Co2Ga2SiO8 [C2/m] was studied in PBE+U, where its atomic volume equals 10.1 Å3/atom.
Within PBE+U, Li2MnSbO4 [Pmn21] is found to have an atomic volume of 12.9 Å3/atom.
Within PBE+U, orthorhombic ReEu2TmC7 [Cmcm, no. 63] is found to have an atomic volume of 12.5 Å3/atom.
monoclinic Ir2B3 [C2/m, no. 12] was studied in DFT-PBE, where its atomic volume equals 10.2 Å3/atom.
rhombohedral Al4P2AsSb [R3m, no. 160] was studied in GFN1-xTB (tight binding), where its atomic volume equals 22.2 Å3/atom.
GeSiO4 [P321] (P321 order with 62% unlike pairs) was studied in rigid-ion Morse (force field), where its atomic volume equals 18.6 Å3/atom.
Within MACE-MPA-0+D3(BJ) (machine-learned potential), Y3Si6N11 [P4bm] (at 6 GPa) is found to have an atomic volume of 11.3 Å3/atom.
tetragonal ZrHfSi2O8 [I-4m2, no. 119] (-3% (001) biaxial strain) was studied in DFT-PBEsol, where its atomic volume equals 10.4 Å3/atom.
orthorhombic GaInP2 [Pmmn, no. 59] was studied in GFN1-xTB (tight binding), where its atomic volume equals 19.0 Å3/atom.
ZrTi3O8 [Pm] was studied in MACE-MPA-0 (machine-learned potential) (remark: doubtful), where its atomic volume equals 18.4 Å3/atom.
Within PBE+D3(BJ), hexagonal ReMoS4 [P-6m2, no. 187] is found to have an atomic volume of 17.0 Å3/atom.
Within SevenNet-0 (machine-learned potential), monoclinic Ga3InO6 [Cm, no. 8] is found to have an atomic volume of 11.9 Å3/atom.
Within rigid-ion Morse (force field), tetragonal SnZrBa2O6 [P4/mmm, no. 123] is found to have an atomic volume of 14.4 Å3/atom.
Within DFT-PBEsol, cubic ZnNi4Zr [F-43m, no. 216] (+1.6% uniaxial strain parallel to [001]) is found to have an atomic volume of 12.5 Å3/atom.
Within DFT-PBE, tetragonal Mg4SeTe3 [P-4m2, no. 115] is found to have an atomic volume of 33.0 Å3/atom.
Within DFT-r2SCAN, trigonal Mg6S2Se3Te [P3m1, no. 156] is found to have an atomic volume of 26.1 Å3/atom.
monoclinic GaIn3P2As2 [Cm, no. 8] (-0.5% uniaxial strain parallel to [010]) was studied in DFT-PBEsol, where its atomic volume equals 25.3 Å3/atom.
ScInGa2N4 [Pm] (+3% uniaxial strain along [100]) was studied in DFT-PBE, where its atomic volume equals 13.6 Å3/atom.
Within DFT-PBEsol, cubic GaMn3N [Pm-3m, no. 221] (opposite spins on successive (111) layers) is found to have an atomic volume of 10.5 Å3/atom. Measurements on GaMn3N (Pm-3m) find a volume of 11.85 Å³/atom (diffraction).
zinc-blende ZnS [F-43m] was studied in WC, where its atomic volume equals 19.2 Å3/atom. Experiment gives it a volume of 19.09 Å³/atom (diffraction).
Within PET-OMat-S (machine-learned potential), tetragonal GaCo3Fe2 [P4/mmm, no. 123] is found to have an atomic volume of 11.7 Å3/atom.
Within rev-vdW-DF2, trigonal Ge2BiGaTe5 [P3m1, no. 156] is found to have an atomic volume of 29.1 Å3/atom.
rhombohedral Y4Te3 [R-3m, no. 166] was studied in optB88-vdW, where its atomic volume equals 30.6 Å3/atom.
Within PET-OMat-S (machine-learned potential), tetragonal SnAuNi2 [P4/mmm, no. 123] (+2.4% (001) biaxial strain) is found to have an atomic volume of 15.0 Å3/atom.